Computed values

Task: estimate the r2SCAN result for In₃Ga₂As₄P (Cm).
Answer: density 5.300 g/cm³, mean distance to the nearest neighbour 2.492 Å, lattice constant a 21.64 Å, lattice constant b 4.149 Å, lattice constant c 5.909 Å and β of the conventional cell 105.8 °

Q: What does PBEsol give for Y3Ag4InSe8 (C2/m)?
A: The density is 5.147 g/cm³, the mean distance to the nearest neighbour is 2.525 Å, the lattice constant a is 14.40 Å, the lattice constant b is 8.271 Å, the lattice constant c is 9.299 Å and the β of the conventional cell is 122.7 °.

Q: What does r2SCAN give for LiCo₆P₄ (P-6m2)?
A: The density is 6.694 g/cm³, the mean distance to the nearest neighbour is 2.234 Å, the lattice constant a is 6.470 Å, the lattice constant c is 3.315 Å and the mean distance from the Li site to its 12 nearest neighbours is 2.713 Å.

Task: estimate the r2SCAN result for rock-salt MgSe (Fm-3m) (+4.5% biaxial strain in the (110) plane).
Answer: density 3.932 g/cm³, mean distance to the nearest neighbour 2.767 Å, shortest distance from Mg to its first shell of neighbours 2.767 Å, longest distance from Mg to its first shell of neighbours 2.855 Å and strain normal to the (110) plane -2.045 %
In experiments on unstrained MgSe (rock salt, Fm-3m), the density is 4.21 g/cm³.

Q: What does HSE06 give for SrZnTeO₅ (C2/c)?
A: The density is 5.468 g/cm³, the mean distance to the nearest neighbour is 1.990 Å, the lattice constant a is 6.873 Å, the lattice constant b is 9.398 Å, the lattice constant c is 7.452 Å and the β of the conventional cell is 114.5 °.

Q: What does r2SCAN give for ZnHfBi (P4/nmm)?
A: The density is 11.25 g/cm³, the mean distance to the nearest neighbour is 2.895 Å, the lattice constant a is 4.352 Å, the lattice constant c is 7.059 Å and the mean distance from the Zn site to its 9 nearest neighbours is 2.987 Å.

Q: What does r2SCAN give for CsAgHfF₆ (P312)?
A: The density is 4.475 g/cm³, the mean distance to the nearest neighbour is 2.171 Å, the lattice constant a is 6.136 Å and the mean distance from the Cs site to its 6 nearest neighbours is 3.023 Å.

Q: What does r2SCAN give for CsRb₅Au₂C₈N₈ (P1)?
A: The density is 3.521 g/cm³, the mean distance to the nearest neighbour is 1.705 Å, the lattice constant a is 8.400 Å, the lattice constant b is 8.533 Å, the lattice constant c is 8.565 Å and the mean distance from Cs to its 10 nearest neighbours is 3.381 Å.

Q: What does r2SCAN give for Sr₂PdPt (R3m)?
A: The density is 5.866 g/cm³, the mean distance to the nearest neighbour is 2.898 Å, the lattice constant a is 4.471 Å, the lattice constant c is 23.39 Å and the mean distance from the Pt site to its 3 nearest neighbours is 2.581 Å.

Task: estimate the r2SCAN result for Sr₂GaSi (Amm2).
Answer: density 3.853 g/cm³, mean distance to the nearest neighbour 2.937 Å, lattice constant a 4.229 Å, lattice constant b 4.714 Å, lattice constant c 11.80 Å and mean distance from the Ga site to its 2 nearest neighbours 2.577 Å

Q: What does r2SCAN+rVV10 give for Pb2SnI6 (R-3m)?
A: The density is 5.713 g/cm³, the mean distance to the nearest neighbour is 3.219 Å, the lattice constant a is 4.531 Å, the lattice constant c is 63.50 Å and the mean distance from the I site to its 3 nearest neighbours is 3.219 Å.

Q: What does r2SCAN give for BGa₃Al₄N₈ (P3m1)?
A: The density is 4.451 g/cm³, the mean distance to the nearest neighbour is 1.838 Å, the lattice constant a is 3.085 Å, the lattice constant c is 19.92 Å and the mean distance from the B site to its 4 nearest neighbours is 1.767 Å.

Task: estimate the r2SCAN result for In₃AlP₂ (Ibam).
Answer: density 5.037 g/cm³, mean distance to the nearest neighbour 2.552 Å, lattice constant a 6.711 Å, lattice constant b 11.77 Å, lattice constant c 7.238 Å and mean distance from the In site to its first shell of neighbours 3.173 Å

Q: What does HSE06 give for barium carbonate (R32)?
A: The density is 3.846 g/cm³, the mean distance to the nearest neighbour is 1.569 Å, the lattice constant a is 5.379 Å, the lattice constant c is 10.20 Å and the mean distance from the Ba site to its 6 nearest neighbours is 2.696 Å.
In experiments on BaCO3 (witherite, Pnma), the density is 4.29 g/cm³.

Task: estimate the PBEsol result for Bi2O2Te (I4/mmm).
Answer: density 9.650 g/cm³, mean distance to the nearest neighbour 2.548 Å, lattice constant a 3.967 Å, lattice constant c 12.63 Å and mean distance from the Te site to its 20 nearest neighbours 3.646 Å
Experiment gives it a = 3.98, c = 12.7 Å (tetragonal layered).

Task: estimate the r2SCAN result for Sc₂NiPtSb₂ (P-4m2).
Answer: density 8.063 g/cm³, mean distance to the nearest neighbour 2.672 Å, mean distance from Pt to its 8 nearest neighbours 2.733 Å and mean distance from Ni to its 8 nearest neighbours 2.664 Å

Q: What does PBEsol give for HfCo3Zn2 (P4/mmm)?
A: The density is 10.73 g/cm³, the mean distance to the nearest neighbour is 2.519 Å, the lattice constant a is 3.006 Å, the lattice constant c is 8.324 Å and the mean distance from the Hf site to its 8 nearest neighbours is 2.610 Å.

Task: estimate the PBEsol result for CrAu2 (P63/mmc) (remark: not the ground state).
Answer: density 15.03 g/cm³, mean distance to the nearest neighbour 2.735 Å, lattice constant a 2.912 Å, lattice constant c 13.42 Å and mean distance from the Au site to its 12 nearest neighbours 2.871 Å

Q: What does r2SCAN give for Mg₃YCu₄ (P4/mmm)?
A: The density is 5.118 g/cm³, the mean distance to the nearest neighbour is 2.756 Å, the lattice constant a is 4.568 Å, the lattice constant c is 6.468 Å and the mean distance from the Cu site to its 14 nearest neighbours is 2.986 Å.

Q: What does PBEsol give for CoMoN2 (P63mc)?
A: The density is 7.877 g/cm³, the mean distance to the nearest neighbour is 1.930 Å, the lattice constant a is 2.824 Å, the lattice constant c is 11.16 Å and the mean distance from the Co site to its 4 nearest neighbours is 1.939 Å.

Task: estimate the PBEsol result for Hf₃BC₃ (P4/mmm).
Answer: density 11.86 g/cm³, mean distance to the nearest neighbour 1.921 Å, lattice constant a 3.263 Å, lattice constant c 7.660 Å and mean distance from the Hf site to its first shell of neighbours 2.295 Å

Q: What does r2SCAN give for In4AlP2Sb3 (R3m)?
A: The density is 5.039 g/cm³, the mean distance to the nearest neighbour is 2.626 Å, the lattice constant a is 4.399 Å, the lattice constant c is 53.88 Å and the mean distance from the Al site to its first shell of neighbours is 2.365 Å.

Task: estimate the r2SCAN result for half-Heusler HfIrAs.
Answer: density 13.10 g/cm³, mean distance to the nearest neighbour 2.637 Å, lattice constant a 6.091 Å and mean distance from the Hf site to its 4 nearest neighbours 2.637 Å

Task: estimate the r2SCAN result for Ga₄Te₅S (Cm).
Answer: density 4.779 g/cm³, mean distance to the nearest neighbour 2.498 Å, lattice constant a 13.22 Å, lattice constant b 7.616 Å, lattice constant c 7.590 Å and β of the conventional cell 120.3 °